First-principles data

Tl₂HSeBr (P2₁/m, monoclinic), (001) biaxial strain, ε = +2.4%
functional: HSE06
calculated energy band gap: 2.20 eV

Ta₄NiIr₇ (C2/m, monoclinic), (001) biaxial strain, ε = -1%
functional: GGA-PBEsol
frequency of the lowest Γ-point optical mode (negative values denote imaginary frequencies): 61.87 cm⁻¹

Cs₂N₃I (P4/mbm, tetragonal)
functional: r²SCAN+D3(BJ)
heat of formation: -0.83 eV/atom

CaMoO₄ (P2₁/c, monoclinic)
functional: r²SCAN
volume: 33.4 Å^3/atom
observed: CaMoO4 (I41/a): volume = 12.99 Å³/atom (298 K, diffraction)

Cs₃KH₃Br (Pmmm, orthorhombic)
functional: PET-MAD-S 1.6 (machine-learned potential)
remark: doubtful: the cell and its end members may not have kept one structure
mixing energy relative to Cs₄H₃Br and K₄H₃Br in the Pmmm structure: 23.49 meV/atom

Ba₂SeH₂ (I4/mmm, tetragonal), (100) biaxial strain, ε = +0.5%
functional: r²SCAN
strain energy per atom: 0.318 meV/atom
average in-plane normal stress (+ tensile, − compressive): 0.416 GPa

TiNbNi₂Zn₂ (P3̄m1, trigonal), +2% [11̄00] uniaxial strain
functional: GGA-PBEsol
frequency of the lowest Γ-point optical mode (negative values denote imaginary frequencies): 104.1 cm⁻¹

Sr₂ZnO₃ (Immm, orthorhombic)
functional: r²SCAN
directionally averaged hole effective mass (harmonic mean): 1.708 m_0